Calculated properties

According to WC, Ga3Al2P5 (#119) (fixed Ga3Al2As5 cell) has a calculated Eg^dir of 1.069 eV.
According to GW (G₀W₀@PBE), t-HfO2 has a calculated Eg^dir of 6.461 eV. Experiment gives HfO2 (phase not stated) a smallest direct gap of 5.9 eV.
According to GLLB-SC, TiSiO4 (#65) (biaxially strained by -0.75% in the (010) plane) has a calculated Eg^dir of 3.005 eV.
At the HSE06@PBE level, Rb2Ca2AsSb (#99) shows a calculated Eg^dir of 2.151 eV.
At the B3LYP level, MgZnTe2 (#115) shows a calculated Eg^dir of 2.862 eV.
At the GW (G₀W₀@PBE) level, GaBP2 (#115) shows a calculated Eg^dir of 1.486 eV.
According to DFT (PBE), InGa2AlS6 (#8) has a calculated Eg^dir of 1.294 eV.
According to WC, monoclinic ZrO2 (#14) (biaxially strained by -2.25% in the (010) plane) has a calculated Eg^dir of 3.905 eV. As measured, unstrained ZrO2 (monoclinic, P21/c) has a smallest direct gap of 5.3 eV (electron energy loss spectroscopy).